Calculated properties

Q: What does GGA-PBEsol give for AuRhS2 (P63/mmc) (remark: without LO-TO splitting)?
A: The highest Γ-point phonon frequency is 438 1/cm.

Q: What does PET-OMAD-S (machine-learned potential) give for Mg6TiO8 (Fm-3m) (-1% uniaxial strain along [001]) (remark: without LO-TO splitting)?
A: The highest Γ-point phonon frequency is 644 1/cm.

Experimentally, unstrained MgO3Si (R-3) has a highest zone-centre phonon of 802 cm⁻¹ (powder, 293 K, Raman spectroscopy).
Q: What does GGA-PBEsol give for MgO3Si (P2_1/c) (under biaxial strain of +2% in the (100) plane) (remark: without LO-TO splitting)?
A: The highest Γ-point phonon frequency is 1106 1/cm.

Task: estimate the PET-OMAD-S (machine-learned potential) result for Al8P3Sb5 (P3m1) (remark: without LO-TO splitting).
Answer: highest Γ-point phonon frequency 415 1/cm

Q: What does SevenNet-l3i5 (machine-learned potential) give for AgIn2Mg2PdZr2 (P-4m2) (remark: without LO-TO splitting)?
A: The highest Γ-point phonon frequency is 216 1/cm.

Task: estimate the GGA-PBEsol result for Re4V9 (R-3m) (remark: without LO-TO splitting).
Answer: highest Γ-point phonon frequency 439 1/cm

Q: What does LDA give for Au2BaF2S2Sr (P4mm) (remark: without LO-TO splitting)?
A: The highest Γ-point phonon frequency is 313 1/cm.

Q: What does Stillinger-Weber (force field) give for CdHgTe5Zn3 (R3m) (remark: without LO-TO splitting)?
A: The highest Γ-point phonon frequency is 271 1/cm.